Simulation summary

| Crystal | Symmetry | Case | Theory | Remark | Result | expt. |
|---|---|---|---|---|---|---|
| PbZnSeTe | R3m | - | DFT-PBE | - | formation energy -0.40 eV per atom | - |
| Sc2Ga2As3N | I4/mmm | - | MACE-MPA-0 (machine-learned potential) | - | average volume per atom 18.1 Å^3/atom | - |
| In3AlP3As | P3m1 | -0.75% uniaxial strain along [0001] | PBEsol+D3 | - | calculated energy band gap 0.59 eV | - |
| CdMnTe2 | P-3m1 | - | DFT-PBE | not the ground state | average volume per atom 26.8 Å^3/atom | - |
| rock-salt cadmium sulfide | Fm-3m | - | r2SCAN+D3(BJ) | - | average volume per atom 20.0 Å^3/atom | CdS (F-43m): volume = 24.81 Å³/atom (diffraction) |
| HfMoSe4 | P-4m2 | - | TPSS | doubtful | DOS within ~0.2 eV of EF 0.216 states/eV per atom; spin polarisation near the Fermi level 57.32 % | - |
| Sn3N4 | I-43d | - | PET-OMat-S+D3(BJ) (machine-learned potential) | - | lowest zone-center optical phonon frequency (negative if imaginary) 69.05 1/cm | - |
| KLiNb2O6 | R3 | -1% biaxial strain in the (0001) plane | DFT-PBE | doubtful | CBM effective mass 2.25 mₑ | - |
| HgGeSe2 | - | freestanding sheet | r2SCAN+rVV10 | doubtful | ionization energy 5.68 eV | - |
| Li5Sb | R32 | -0.8% biaxial strain in the (0001) plane | DFT-PBE | - | DOS within ~0.2 eV of EF 0.397 states/eV per atom; E_strained − E_unstrained 0.517 meV per atom; mean biaxial stress (tension positive) -0.491 GPa | - |
| Ca2NF (calcium nitride fluoride) | R-3m | - | PET-MAD-S 1.6 (machine-learned potential) | - | formation energy -2.28 eV per atom | - |
| Cs2NiF6 (cesium hexafluoronickelate(IV)) | Fm-3m | - | HSEsol | - | calculated energy band gap 4.23 eV | - |
| InGaAl8As10 | Cm | +1% biaxial strain in the (100) plane | DFT-PBE | - | hole eff. mass (directional harmonic avg.) 0.189 mₑ; E_strained − E_unstrained 2.086 meV per atom; mean biaxial stress (tension positive) 1.369 GPa | - |
| InGaS2 | P-6m2 | - | PBEsol+D3(BJ) | doubtful: it includes the strain energy of another functional's geometry | formation energy -0.64 eV per atom | - |
| MgTaNbO6 | P-421m | -1.5% biaxial strain in the (100) plane | DFT-PBEsol | - | hole eff. mass (directional harmonic avg.) 2.253 mₑ; E_strained − E_unstrained 4.395 meV per atom; mean biaxial stress (tension positive) -4.106 GPa | - |
| K4ZnP2 | R-3m | -0.5% biaxial strain in the (0001) plane | PBE+rVV10L | - | calculated energy band gap 0.99 eV | - |